We ran RPBE on N8Si3Zr3 in #174 and found that its calculated E_g^dir is 2.188 eV.
When Lu2O3 in P-3m1 is calculated with DFT-HSE06, the calculated E_g^dir is 5.956 eV. As measured, Lu2O3 (Ia-3) has a band gap of 5.5 eV.
When WSeTe in P-3m1 is calculated with PBE+D3(BJ), the calculated E_g^dir is 1.358 eV.
We ran HSE06@PBE on KGeI3 in Pm-3m and found that its calculated E_g^dir is 0.692 eV.
When Cd3SSeTe in #44 (ε_biax = +2% in the (001) plane) is calculated with HSE06@PBE, the calculated E_g^dir is 1.197 eV.
We ran DFT-PBEsol on Pb2S6ScTa in #225 (remark: doubtful: the gap is so narrow that the bands may be crossed or inverted) and found that its calculated E_g^dir is 0.043 eV.
When Ge2HfO5Zn in #156 is calculated with HSE06@PBE (remark: doubtful: the step to a band edge, which was taken from another method's bands, may not hold here), the calculated E_g^dir is 1.969 eV.
When SSeW in #187 is calculated with GW (G0W0@PBE) (remark: doubtful), the calculated E_g^dir is 1.451 eV. As measured, SSeW (alloy, P63/mmc) has an optical gap of 1.77 eV (1 layer, micro-photoluminescence peak).
We ran LDA+U on BaCu2O2 in #141 and found that its calculated E_g^dir is 1.748 eV.
When a sheet of Hf3ZrSe8 is calculated with HSE03, the calculated E_g^dir is 1.077 eV.
When ordered ZrS1.5Se0.5 in #156 is calculated with PBE0@PBE, the calculated E_g^dir is 2.731 eV.
We ran DFT-PBEsol on STe2Zn3 in #156 and found that its calculated E_g^dir is 0.387 eV.
We ran HSE06@PBE on ZrO2 in P42/nmc (+3% uniaxial strain along [001], other dimensions held) and found that its calculated E_g^dir is 6.233 eV. Measurements on ZrO2 (tetragonal, P42/nmc) find a smallest direct gap of 5.87 eV (film, nanostructure, 5 nm layers in Al2O3 nanolaminate, Al2O3 absorption subtracted, optical transmission and reflection).
When CsLuC2O6 in C2/c is calculated with DFT-PBEsol, the calculated E_g^dir is 4.582 eV.
We ran GW (G0W0@PBE) on BaCl2 in #225 (with the lattice vectors of SrCl2) and found that its calculated E_g^dir is 7.996 eV.
When a two-dimensional (2D) nanosheet of Hf2S10Ti2Zr (uniaxially strained in-plane by +0.5%, normal to a shortest lattice vector) is calculated with DFT-PBEsol, the calculated E_g^dir is 0.906 eV.
We ran DFT-HSE06 on ordered WSe0.5Te1.5 in #156 (under 6 GPa pressure) and found that its calculated E_g^dir is 1.289 eV.
When InO6V3 in #146 (spins antiparallel between neighbouring (10-10) planes) is calculated with DFT-PBE (remark: doubtful: the run may have ended in a false, metastable or unconverged electronic or spin state), the calculated E_g^dir is 0.603 eV.
When OsSSb in #14 (ε_[100] = +4.5%, uniaxial) is calculated with HSE06@PBE, the calculated E_g^dir is 1.804 eV. In experiments on unstrained OsSSb (P21/c), the band gap is 1.2 eV (thermal gap, from data above 700 K, resistivity vs temperature).
We ran DFT (LDA) on ordered Sn0.5Si0.5O2 in #14 and found that its calculated E_g^dir is 2.144 eV.
We ran DFT-PBE on a two-dimensional (2D) nanosheet of SSeTi (with the lattice vectors of SnSSe) and found that its calculated E_g^dir is 0.397 eV.
When Al2Ga3InN6 in #157 is calculated with DFT-PBEsol, the calculated E_g^dir is 2.086 eV.
We ran DFT-HSE06 on O4Te3 in #47 and found that its calculated E_g^dir is 0.760 eV.
When AlInO6Sc2 in #146 is calculated with HSE03, the calculated E_g^dir is 5.018 eV.